First-principles data

DFT-HSE06 run on lutetium magnesium fluoride LuMgF5 [#51] finished: calculated lowest direct bandgap = 8.00 eV
r²SCAN, of the electrons alone, at long wavelengths run on ordered Zr0.5Ti0.5O2 [#13] finished: refractive index = 2.380, birefringence Δn = 0.164; vs observed: Zr0.5Ti0.5O2 (Pbcn): refractive index = 2.2 (film, at 500 nm)
DFT-r2SCAN run on titanium phosphide Ti2P [#189] finished: atomic volume = 15 Å3/atom
r²SCAN+rVV10 run on PbBi2Po2Te2 [R-3m] finished: ρ_calc = 8.69 g cm⁻³, E_hull (compound itself excluded from the hull) = -14 meV/atom, crystal binding energy relative to isolated atoms = 2.88 eV/atom
DFT-HSE06 run on Br2ClIPb2 [#26] finished: calculated band gap E_g = 3.6 eV
DFT-r2SCAN run on thallium manganese selenide TlMnSe2 [#119] finished: net magnetization = 1.0 μ_B/atom
r²SCAN+rVV10 run on barium indium selenide BaIn2Se [#123] finished: ρ_calc = 5.82 g cm⁻³, E_hull (compound itself excluded from the hull) = 99 meV/atom, crystal binding energy relative to isolated atoms = 3.65 eV/atom, D(E_F) = 0.23 per eV per atom
DFT-r2SCAN run on AlCOSc [#166] finished: atomic volume = 12 Å3/atom; vs observed: volume = 11.55 Å³/atom (293 K, diffraction)